Computed values

With r²SCAN, we obtain for Zn2HgCdSe4 (space group R3m) a minimum optical phonon frequency ω_min at the Γ point (imaginary modes negative) of 21.77 cm⁻¹. With r2SCAN+rVV10, we obtain for BiGaSe (space group P21/m) an orientationally averaged effective hole mass (harmonic average) of 0.135 m0. Calculations on HfTeF2 (space group R3m) with GGA-PBEsol yield a bulk modulus B_0 of 113 GPa. With GGA-PBEsol, we obtain for NiPd2 (space group I4/mmm) (uniaxially strained by +2% along [001]) an atomic volume of 13.3 A^3/atom. Calculations on MgCaBaTe3 (space group Cmcm) (biaxially strained by +3% in the (100) plane) with r²SCAN (remark: without LO-TO splitting) yield a top zone-centre optical mode of 277 cm⁻¹. Calculations on CdZnCo4Zr2Hf2 (space group C2) with GGA-PBEsol yield a ΔH_f of -0.31 eV atom⁻¹. Calculations on silver gallium disulfide (space group R3m) with r²SCAN (remark: without LO-TO splitting) yield a top zone-centre optical mode of 371 cm⁻¹. In the lab, AgGaS2 (I-42d) shows a highest zone-centre phonon of 368 cm⁻¹ (a transverse E mode). With WC, we obtain for RhCo4 (space group I4/m) ((001) biaxial strain, ε_∥ = +2%, ε_⊥ = 0) a total magnetic moment per atom of 1.55 μB/atom. Calculations on orthorhombic molybdenum monoboride (biaxially strained by +1% in the (010) plane) with optB88-vdW yield an atomic volume of 10.6 A^3/atom. Experimentally, unstrained MoB (I41/amd) has a volume of 10.23 Å³/atom (diffraction). Calculations on GaInMg4P2N8 (space group Pm) with GGA-PBEsol yield a bulk modulus B_0 of 156 GPa. Calculations on TlRuIrSc3 (space group I4/mmm) with vdW-DF (remark: doubtful: it includes the strain energy of another functional's geometry) yield a ΔH_f of -0.69 eV atom⁻¹. Calculations on Cu3Mg2S4Te (space group R3m) with DFT-LDA yield an atomic volume of 20.2 A^3/atom. With GW (G₀W₀@HSE06), we obtain for ScCsS2 (space group C2/c) a theoretical band gap of 4.87 eV. With r2SCAN+D3(BJ), we obtain for ReMo2SSe5 (space group Cm) a lattice parameter along the a axis of 5.673 Å, a lattice parameter b of 9.792 Å, a c of 6.686 Å, a crystallographic density D_x of 7.489 g/cm3, an avg. NN distance r_NN of 2.454 Å and an angle between the a and c axes of the conventional cell of 106.0 °. Calculations on Co2IrNb (space group P4/mmm) (biaxially strained by -1.6% in the (110) plane) with HSEsol yield a minimum optical phonon frequency ω_min at the Γ point (imaginary modes negative) of 170.8 cm⁻¹. Calculations on Zn3Te2O (space group Cmc21) with GGA-PBEsol yield an atomic volume of 21.0 A^3/atom. With PBEsol+DMFT, we obtain for PdPtS4 (space group P21/c) a maximum PM-phase persistent d-shell moment of 0.018 Bohr magnetons and a largest instantaneous d-shell moment m_inst of 0.823 Bohr magnetons. With PET-OMAD-S (machine-learned potential), we obtain for GaRhCuTi (space group F-43m) an atomic volume of 13.6 A^3/atom. With r²SCAN, we obtain for Re3N (space group P-6m2) an atomic volume of 12.2 A^3/atom. Calculations on SnRaF6 (space group R-3) with HSE yield a theoretical band gap of 7.72 eV. With r²SCAN, we obtain for CuZr2Ge (space group P4/mmm) a ΔH_f of -0.42 eV atom⁻¹. With r²SCAN, we obtain for HgSc2Se2Te2 (space group C2) (on the lattice of HgGa2Se2Te2) (remark: without LO-TO splitting) a top zone-centre optical mode of 306 cm⁻¹. With r2SCAN+D3(BJ), we obtain for In3GaSe2S2 (space group R3m) a lattice parameter along the a axis of 3.875 Å, a c of 49.20 Å, a crystallographic density D_x of 4.953 g/cm3, an avg. NN distance r_NN of 2.537 Å, a shortest In–neighbor distance in the first coordination shell of 2.523 Å and a largest In–ligand distance in the first coordination shell of 2.784 Å. With HSE, we obtain for Ba2N2I (space group C2/c) a density of states within about 0.2 eV of the Fermi energy of 0.168 states/eV per atom.